BiSb3Se2Te4 (Pm); PBE+D3(BJ); a-axis lattice constant 7.308 angstrom; lattice parameter b 4.215 angstrom; c lattice constant 10.12 angstrom; crystal density 6.819 g/cm³; average distance from each atom to its closest neighbor 2.987 angstrom; β (conventional cell) 103.9 degrees
Sn₄Ge₂Se₃Te₃ (Pm); DFT-r2SCAN; a-axis lattice constant 7.366 angstrom; lattice parameter b 4.257 angstrom; c lattice constant 11.11 angstrom
InGaAl2SbAs3 (Pm), Si substituting for Sb, 1 in 4; DFT-PBEsol; a-axis lattice constant 7.250 angstrom; lattice parameter b 4.059 angstrom; c lattice constant 7.249 angstrom; ⟨d⟩ from the doped site to its 4 NNs 2.457 angstrom; ΔV/V (per-atom volumes) -2.101 %
W₂C (Pbcn), Cl_C, 1 of 8 replaced; DFT-PBEsol; a-axis lattice constant 4.693 angstrom; lattice parameter b 6.165 angstrom; c lattice constant 5.287 angstrom; ⟨d⟩ from the doped site to its 6 NNs 2.347 angstrom; ΔV/V (per-atom volumes) 3.662 %
beta-pyrochlore CsW₂O₆; DFT-PBEsol; a-axis lattice constant 10.35 angstrom; crystal density 7.154 g/cm³; average distance from each atom to its closest neighbor 2.079 angstrom; average distance from Cs to its 6 nearest neighbors 3.261 angstrom [measured: a = 10.321 Å (single crystal, 250 K, synchrotron single-crystal X-ray diffraction)]
AuO₂ (I4₁/amd); DFT-PBEsol; a-axis lattice constant 4.157 angstrom; c lattice constant 9.479 angstrom; crystal density 9.285 g/cm³; average distance from each atom to its closest neighbor 2.006 angstrom; smallest interatomic separation 2.006 angstrom
Heusler Co₂FeSi, Ni_Fe, 1 of 8 replaced; DFT-PBEsol; a-axis lattice constant 5.540 angstrom; ⟨d⟩ from the doped site to its 8 NNs 2.448 angstrom; ΔV/V (per-atom volumes) -0.449 %
MgAu (R-3m); DFT-PBEsol; a-axis lattice constant 4.602 angstrom; c lattice constant 5.640 angstrom; crystal density 10.66 g/cm³; average distance from each atom to its closest neighbor 2.818 angstrom; average distance from Au to its 8 nearest neighbors 2.819 angstrom
Ti₂CN (Pmmn), Pb_Ti (next to 2 C and 4 N), x_Pb = 25%; DFT-r2SCAN; a-axis lattice constant 3.199 angstrom; lattice parameter b 4.149 angstrom; c lattice constant 7.993 angstrom; ⟨d⟩ from the doped site to its 6 NNs 2.765 angstrom; ΔV/V (per-atom volumes) 35.40 %
Pt₃Ge₂ (Cmcm); DFT-PBEsol; a-axis lattice constant 3.457 angstrom; lattice parameter b 12.17 angstrom; c lattice constant 7.597 angstrom; crystal density 15.18 g/cm³; average distance from each atom to its closest neighbor 2.558 angstrom; average distance from Ge to its 7 nearest neighbors 2.584 angstrom
Al2NP (R-3m); DFT-PBE; a-axis lattice constant 3.176 angstrom; c lattice constant 16.63 angstrom; crystal density 3.392 g/cm³; average distance from each atom to its closest neighbor 2.239 angstrom; smallest interatomic separation 2.172 angstrom
Sn₂GeSi₃N₈ (Pm), Bi_Si (site 3 of 3), 1 of 6 replaced; DFT-PBE; a-axis lattice constant 8.323 angstrom; lattice parameter b 3.203 angstrom; c lattice constant 8.268 angstrom; ⟨d⟩ from the doped site to its 4 NNs 2.162 angstrom; ΔV/V (per-atom volumes) 7.382 %
tetragonal WO₃ (P4/nmm), P_O (next to 1 W), 1 of 24 replaced; DFT-PBE; a-axis lattice constant 5.321 angstrom; c lattice constant 4.353 angstrom; ⟨dNN⟩ at the dopant site 2.257 angstrom; ΔV/V (per-atom volumes) 7.453 %
ordered Sc₀.₆In₀.₄N (C2/m), Ti_Sc (site 1 of 2), 1 of 9 replaced; DFT-PBEsol; a-axis lattice constant 10.57 angstrom; lattice parameter b 3.214 angstrom; c lattice constant 7.862 angstrom; ⟨d⟩ from the doped site to its 6 NNs 2.167 angstrom; ΔV/V (per-atom volumes) -1.087 %
chalcopyrite AgInSe₂, Ge_In, x_Ge = 12.5%; DFT-PBEsol; a-axis lattice constant 6.056 angstrom; c lattice constant 11.85 angstrom; ⟨d⟩ from the doped site to its 4 NNs 2.530 angstrom; ΔV/V (per-atom volumes) -0.584 %
MoFePtNi (P4mm); DFT-PBE; a-axis lattice constant 2.686 angstrom; c lattice constant 7.514 angstrom; crystal density 12.42 g/cm³; average distance from each atom to its closest neighbor 2.603 angstrom; smallest interatomic separation 2.542 angstrom